* vanadyl molybdate in P4/n, point defect Zr$_\text{Mo}$, sublattice concentration 1/4: GGA-PBEsol near-Fermi-level density of states (DOS, window half-width ≈ 0.4 eV) 0.214 states/eV per atom, net spin magnetization integrated over the cell 0.000 μB, maximum spin magnetic moment on a single atom 0.000 μB
* CoNi$_7$ in P-6m2, neutral point defect B$_\text{i}$, cell size N$_{atoms}$ = 24: r²SCAN near-Fermi-level density of states (DOS, window half-width ≈ 0.4 eV) 1.230 states/eV per atom, spin polarization near the Fermi level -75.09 %, net spin magnetization integrated over the cell 18.66 μB, maximum spin magnetic moment on a single atom 2.050 μB
* Nb$_{12}$Cu$_3$Pb in Fm-3: HSEsol near-Fermi-level density of states (DOS, window half-width ≈ 0.4 eV) 1.006 states/eV per atom
* L21 NbCo$_2$Al: GGA-PBEsol near-Fermi-level density of states (DOS, window half-width ≈ 0.4 eV) 0.508 states/eV per atom, maximum spin magnetic moment on a single atom 1.014 μB [measured: ordered moment = 0.67 μB (for Co)]
* Ba7Bi3O2 in I4/mmm, neutral O vacancy, 24-atom cell: GGA-PBEsol near-Fermi-level density of states (DOS, window half-width ≈ 0.4 eV) 0.675 states/eV per atom
* Ba$_2$SrRuO$_6$ in R-3: r²SCAN+rVV10 (remark: not the ground state) near-Fermi-level density of states (DOS, window half-width ≈ 0.4 eV) 0.349 states/eV per atom, spin polarization near the Fermi level 98.46 %, maximum spin magnetic moment on a single atom 1.222 μB
* Ti2PBi in P63/mmc: rev-vdW-DF2 near-Fermi-level density of states (DOS, window half-width ≈ 0.4 eV) 0.572 states/eV per atom
* MoPtNi$_2$ in I4/mmm, neutral point defect V$_\text{Mo}$, cell size N$_{atoms}$ = 32: optB88-vdW near-Fermi-level density of states (DOS, window half-width ≈ 0.4 eV) 0.884 states/eV per atom